[DFT-PBEsol] alpha-Ti (P63/mmc), (0001) surface, 11.6 Å film: E_vac − E_F = 4.56 eV; vs measured: work function = 4.45 eV ((0001) face)
[hybrid DFT (HSE06)] orthorhombic titanium dioxide (010) (Pnma), 5.7 Å thick: calculated E_g^dir = 4.991 eV; vs measured: bulk TiO2 (anatase, I41/amd): smallest direct gap = 3.5 eV
[PET-MAD-S 1.6 (machine-learned potential)] monoclinic TaNbGa6 (010) (C2/m), 9.6 Å thick: surface energy γ = 1.62 J m-2
[vdW-DF-C09] CdGeI4 (Pm): calculated E_g^dir = 2.237 eV